compound  symmetry  case  theory  remark  result  measured
orthorhombic WNbO4  Cmmm, #65  -  r2SCAN  -  electronic DOS in a window of about ±0.2 eV centered on the Fermi energy 0.476 states/eV per atom  -
tetragonal NiFe  P4/nmm, #129  +2% biaxial strain parallel to (110), zero out-of-plane strain  PBE  -  electronic DOS in a window of about ±0.2 eV centered on the Fermi energy 0.947 states/eV per atom; avg. Fermi velocity vF 2.968 10⁵ m/s; spin polarization around the Fermi energy -62.18 %; maximum local spin moment 2.701 Bohr magnetons; elastic strain energy 8.982 meV per atom; average in-plane stress (σxx + σyy)/2 (tensile > 0) 6.799 GPa  unstrained NiFe (alloy, Fm-3m): ordered moment = 2.6 μB (for Fe, neutron diffuse scattering)
trigonal Ni2In3  P-3m1, #164  +1.5% biaxial strain parallel to (11-20), zero out-of-plane strain  LDA  -  electronic DOS in a window of about ±0.2 eV centered on the Fermi energy 0.327 states/eV per atom; average in-plane stress (σxx + σyy)/2 (tensile > 0) 3.902 GPa  -
hexagonal MgGeN2  P-6m2, #187  -  PBE+D3(BJ)  doubtful  electronic DOS in a window of about ±0.2 eV centered on the Fermi energy 0.071 states/eV per atom  -
hexagonal NbMoS4  P-6m2, #187  -  GFN1-xTB (tight binding)  doubtful: it relaxed to a cell whose proportions differ from the given one's by over 8%  electronic DOS in a window of about ±0.2 eV centered on the Fermi energy 0.744 states/eV per atom  -
Au  Fm-3m  -0.75% biaxial strain in the (001) plane  PBEsol  -  electronic DOS in a window of about ±0.2 eV centered on the Fermi energy 0.284 states/eV per atom; avg. Fermi velocity vF 13.38 10⁵ m/s; elastic strain energy 0.403 meV per atom; average in-plane stress (σxx + σyy)/2 (tensile > 0) -0.500 GPa  -
Nb2WMo2  I4/mmm  -  LAK  -  electronic DOS in a window of about ±0.2 eV centered on the Fermi energy 0.516 states/eV per atom  -
delta-AuSn  P63/mmc  +4.5% shear strain between [0001] and [11-20]  PBE  -  electronic DOS in a window of about ±0.2 eV centered on the Fermi energy 0.342 states/eV per atom; avg. Fermi velocity vF 11.28 10⁵ m/s; elastic strain energy 3.482 meV per atom; shearing stress (τ) 1.087 GPa  -
tetragonal SrAg2Ge2  I4/mmm, #139  -  PBEsol+D3(BJ)  -  electronic DOS in a window of about ±0.2 eV centered on the Fermi energy 0.305 states/eV per atom  -
trigonal TaSnSi  P3_212, #153  constrained to the TaGeSi lattice  r2SCAN  -  electronic DOS in a window of about ±0.2 eV centered on the Fermi energy 0.347 states/eV per atom  -
hexagonal TaVN2  P-6m2, #187  (0001) in-plane biaxial strain of -2%  r2SCAN  -  electronic DOS in a window of about ±0.2 eV centered on the Fermi energy 0.052 states/eV per atom; elastic strain energy 20.23 meV per atom; average in-plane stress (σxx + σyy)/2 (tensile > 0) -17.03 GPa  -
hexagonal Li6CSe  P-6m2, #187  P = 12 GPa  PBEsol  -  electronic DOS in a window of about ±0.2 eV centered on the Fermi energy 0.106 states/eV per atom  -
cubic VPtSi  F-43m, #216  constrained to the VNiSi lattice  PBE  -  electronic DOS in a window of about ±0.2 eV centered on the Fermi energy 0.682 states/eV per atom; avg. Fermi velocity vF 2.162 10⁵ m/s; spin polarization around the Fermi energy 67.77 %; maximum local spin moment 0.818 Bohr magnetons  -
HfNbGe2Si2  C2  +0.5% uniaxial strain along [010]  PBE  -  electronic DOS in a window of about ±0.2 eV centered on the Fermi energy 0.289 states/eV per atom; elastic strain energy 0.288 meV per atom; uniaxial stress (+ tensile, − compressive) 1.212 GPa  -
FeCo2Ga  Cmmm  +3% biaxial strain in the (001) plane  r2SCAN  -  electronic DOS in a window of about ±0.2 eV centered on the Fermi energy 0.384 states/eV per atom; spin polarization around the Fermi energy -8.38 %; maximum local spin moment 3.014 Bohr magnetons; elastic strain energy 16.24 meV per atom; average in-plane stress (σxx + σyy)/2 (tensile > 0) 7.712 GPa  -
orthorhombic CoPtPdNi  Pmmm, #47  -  r2SCAN  -  electronic DOS in a window of about ±0.2 eV centered on the Fermi energy 0.941 states/eV per atom; avg. Fermi velocity vF 3.523 10⁵ m/s; spin polarization around the Fermi energy -69.81 %; maximum local spin moment 2.222 Bohr magnetons  -